formula; space group; case; method; remark; result; experiment
alpha-Sr3P2O8; R-3m; -; DFT-PBEsol; -; "mass per unit volume 4.567 g/cm^3; average nearest-neighbour interatomic distance 1.761 Å; lattice constant a 5.374 Å; cell length c 19.75 Å; first-shell ⟨d⟩ at the Sr site 2.657 Å"; density 4.53 g/cm³ (trigonal), a = 5.39 Å (single crystal, single-crystal diffraction)
monoclinic CsRbLi4Cl6; C2/m; (001)-plane biaxial strain: -1%; DFT-PBE; -; V/N 24 Å3/atom; -
Sn2OF5; C2/m; -; DFT (LDA); doubtful; hole effective mass m_h* harmonically averaged over directions 2.117 m_0; -
rhombohedral MgZnO2; R3m; (0001)-plane biaxial strain: +0.8%; PET-MAD-S 1.6 (machine-learned potential); -; V/N 12 Å3/atom; -
orthorhombic TaNbSb2; Imm2; (100)-plane biaxial strain: +0.8%; DFT-PBEsol; -; "longest center-to-vertex distance in the Nb coordination polyhedron 2.780 Å; relative change in the (100) interplanar spacing -1.009 %"; -
rhombohedral ScAl3O6; R32; R32 site ordering, fraction of unlike pairs = 38%; DFT-r2SCAN; doubtful: it includes the strain energy of another functional's geometry; ΔE relative to the R3 configuration 4.836 meV atom⁻¹; -
tetragonal KEuFe4As4; P4/mmm; -; PBE+U; -; "lattice constant a 3.935 Å; cell length c 12.64 Å"; -
cubic Ba2SnTiO6; Fm-3m; (001)-plane biaxial strain: +2%; PET-OMat-S+D3(BJ) (machine-learned potential); -; V/N 14 Å3/atom; -
orthorhombic SnGeO4; Cmmm; -; HSE06@PBE; -; calculated smallest direct gap 2.762 eV; -
orthorhombic CoTiCu2; Pmmm; -; MACE-MPA-0 (machine-learned potential); -; V/N 13 Å3/atom; -
orthorhombic AlCu; Cmmm; -; MACE-MPA-0 (machine-learned potential); -; V/N 14 Å3/atom; AlCu (C2/m): volume 14.03 Å³/atom (diffraction)
CdZnSe2; P-4m2; -; Stillinger-Weber (force field); -; "Hill-averaged shear modulus G_H 29.46 GPa; Young's modulus (Voigt–Reuss–Hill average) 75.85 GPa; elastic stiffness coefficient c11 110.4 GPa; elastic stiffness coefficient c12 31.61 GPa; elastic stiffness coefficient c13 40.90 GPa; elastic stiffness coefficient c33 87.86 GPa"; -
defect chalcopyrite zinc gallium selenide; -; -; DFT-PBE; -; "elastic stiffness coefficient c33 59.96 GPa; elastic stiffness coefficient c44 31.92 GPa; Voigt-Reuss-Hill Poisson ratio ν_VRH 0.236; longitudinal sound velocity v_l (polycrystalline) 3.724 km s⁻¹; transverse elastic wave velocity in the polycrystal 2.189 km s⁻¹; Debye temperature from elastic constants 246.8 K"; -
trigonal ScIn2GaN4; P3m1; -; PET-MAD-S 1.6 (machine-learned potential); -; softest optical mode frequency at q = 0 (negative if unstable) 66.88 cm⁻¹; -
orthorhombic Fe4Co3Ni; Pmm2; (010)-plane biaxial strain: -1%; DFT-PBEsol; -; "electronic DOS in a window of about ±0.2 eV centered on the Fermi energy 1.145 states/eV per atom; spin polarization ratio near the Fermi energy -31.13 %; highest spin magnetic moment among all atomic sites 2.485 Bohr magnetons; mean in-plane stress σ_∥ (positive = tensile) -4.617 GPa"; -
tetragonal strontium gallium tantalate; I4/m; (001)-plane biaxial strain: +1%; DFT-PBE; -; "lattice constant a 5.675 Å; cell length c 7.956 Å; mass per unit volume 6.763 g/cm^3; average nearest-neighbour interatomic distance 2.130 Å; minimum first-shell distance around O 1.986 Å; longest center-to-vertex distance in the O coordination polyhedron 2.036 Å"; unstrained Sr2GaTaO6 (I4/m): a = 5.575, c = 7.895 Å (298 K, diffraction)
tetragonal SrTiN2; P4/nmm; pressure: 10 GPa; DFT-PBEsol; doubtful; "mean electronic dielectric constant ε_∞ 10.93; isotropically averaged refractive index n(λ → ∞) 3.306"; -
WC-type vanadium carbide; -; -; DFT-r2SCAN; -; softest optical mode frequency at q = 0 (negative if unstable) 468.4 cm⁻¹; -
MgCu2CoO4; Pm; -; DFT-PBEsol; -; magnetic moment 0.0 Bohr magnetons per atom; -
orthorhombic silver ferrite; Cmcm; ε_[100] = +3%, uniaxial; DFT-PBE; -; magnetic moment 0.0 Bohr magnetons per atom; -
hexagonal WReSe4; P-6m2; pressure: 2 GPa; MS2; -; "electronic DOS in a window of about ±0.2 eV centered on the Fermi energy 0.499 states/eV per atom; highest spin magnetic moment among all atomic sites 0.000 Bohr magnetons"; -
rhombohedral InGaSe2; R3m; -; PBE+D3; -; "Hill-averaged shear modulus G_H 15.99 GPa; Young's modulus (Voigt–Reuss–Hill average) 40.77 GPa; elastic stiffness coefficient c11 74.61 GPa; elastic stiffness coefficient c12 23.54 GPa; elastic stiffness coefficient c13 14.65 GPa"; -
ZrTiN2; Pmmn; -; PET-OMat-S (machine-learned potential); -; V/N 11 Å3/atom; -
In3Cu5O4; Pm; at 2 GPa; DFT-PBEsol; -; V/N 15 Å3/atom; -